DFT results

When a P_S center (site 4 of 4) in CdZn5S4Te2 (P3m1, No. 156) (substitution level 1/16) is calculated with MGGAC, the theoretical largest eigenvalue gap in the neighborhood of the Fermi level is 1.579 eV and the theoretical energy of the lowest unoccupied state relative to the highest occupied state is 0.000 eV.
When Zn2SiO5 (Cm, No. 8) is calculated with SOGGA, the theoretical largest eigenvalue gap in the neighborhood of the Fermi level is 2.216 eV and the theoretical energy of the lowest unoccupied state relative to the highest occupied state is 2.216 eV.
We ran LDA on a Zn_Hg center in HgO (P3221, No. 154) (substitution level 1/12) and found that its theoretical largest eigenvalue gap in the neighborhood of the Fermi level is 1.060 eV and its theoretical energy of the lowest unoccupied state relative to the highest occupied state is 1.060 eV. Experiment gives undoped HgO (Pnma) a band gap of 2.2 eV (at an unstated temperature).
We ran HSE06 on a Fe_In center in cubic InP (F-43m, No. 216) (substitution level 1/16) and found that its theoretical largest eigenvalue gap in the neighborhood of the Fermi level is 1.238 eV, its theoretical energy of the lowest unoccupied state relative to the highest occupied state is 1.238 eV, its total spin magnetic moment of the cell is 5 μ_B and its max. atomic spin moment m_s is 3.810 μ_B. Experimentally, undoped InP (cubic (-43m), F-43m) has a band gap of 1.35 eV.
We ran HSE06 on tavorite-type VPO4F (remark: doubtful) and found that its theoretical largest eigenvalue gap in the neighborhood of the Fermi level is 2.866 eV.
We ran r²SCAN0 on a neutral V_N center (site 3 of 3) in Ga5AlN5As (P3, No. 143) (cell size N_atoms = 36) and found that its theoretical largest eigenvalue gap in the neighborhood of the Fermi level is 1.403 eV, its theoretical energy of the lowest unoccupied state relative to the highest occupied state is 1.358 eV, its total spin magnetic moment of the cell is 1 μ_B and its max. atomic spin moment m_s is 0.142 μ_B.
We ran sX-LDA on a neutral V_K center in K2MnI5 (I4mm, No. 107) (cell size N_atoms = 32) and found that its theoretical largest eigenvalue gap in the neighborhood of the Fermi level is 2.966 eV, its total spin magnetic moment of the cell is 15 μ_B and its max. atomic spin moment m_s is 4.582 μ_B.
We ran r²SCAN+D3(BJ) on a neutral S-on-Ti antisite (site 2 of 2) in ZrTi4S10 (P-3m1) (45-atom cell) and found that its theoretical largest eigenvalue gap in the neighborhood of the Fermi level is 0.345 eV and its theoretical energy of the lowest unoccupied state relative to the highest occupied state is 0.345 eV.
When a Ti_Ba center in BaCu2O2 (I41/amd, No. 141) (10% Ti doping) is calculated with HSE06 (remark: doubtful: the moment doesn't fit the electron count, so bands are partly filled on this k-mesh), the theoretical largest eigenvalue gap in the neighborhood of the Fermi level is 1.380 eV, the theoretical energy of the lowest unoccupied state relative to the highest occupied state is 0.000 eV, the total spin magnetic moment of the cell is 1.251 μ_B and the max. atomic spin moment m_s is 0.880 μ_B.
When Co substituting for Fe in NaFeS2O8 (C2/m) (1 in 4) is calculated with r²SCAN+rVV10 (remark: not the ground state), the theoretical largest eigenvalue gap in the neighborhood of the Fermi level is 0.788 eV and the theoretical energy of the lowest unoccupied state relative to the highest occupied state is 0.788 eV.
When a neutral O interstitial in MgLa2TiO6 (C2/m) (30-atom cell) is calculated with rVV10, the theoretical largest eigenvalue gap in the neighborhood of the Fermi level is 3.241 eV and the theoretical energy of the lowest unoccupied state relative to the highest occupied state is 3.241 eV.
We ran DD-r²SCANH on a neutral O vacancy (site 4 of 5) in Cd2In2O5 (R3m) (36-atom cell) and found that its theoretical largest eigenvalue gap in the neighborhood of the Fermi level is 1.009 eV and its theoretical energy of the lowest unoccupied state relative to the highest occupied state is 1.009 eV.
When Cd5S2Se2Te (P1, No. 1) is calculated with HSEsol, the theoretical largest eigenvalue gap in the neighborhood of the Fermi level is 1.115 eV and the theoretical energy of the lowest unoccupied state relative to the highest occupied state is 1.115 eV.
When a Bi_Sb center in SbAsS3 (Pnma, No. 62) (substitution level 1/8) is calculated with HSE06+D3(BJ) (remark: doubtful: the cells may differ in a second way, such as a distortion that only some of them made, so their differences needn't come from the stated change), the theoretical largest eigenvalue gap in the neighborhood of the Fermi level is 1.871 eV and the theoretical energy of the lowest unoccupied state relative to the highest occupied state is 1.871 eV. As measured, SbAsS3 (amorphous) has an optical gap of 1.93 eV (film, 298 K, indirect allowed Tauc fit, as-prepared, optical transmission).
We ran PBEsol on an ultrathin sheet of LuScS2Br2 and found that its theoretical largest eigenvalue gap in the neighborhood of the Fermi level is 2.129 eV and its theoretical energy of the lowest unoccupied state relative to the highest occupied state is 2.129 eV.
We ran r²SCAN on Na substituting for La in tetragonal LaVO4 (I41/amd) (1 in 6) and found that its theoretical largest eigenvalue gap in the neighborhood of the Fermi level is 3.273 eV and its theoretical energy of the lowest unoccupied state relative to the highest occupied state is 0.000 eV. In the lab, undoped LaVO4 (monoclinic monazite, P21/c) shows a band gap of 3.5 eV (powder).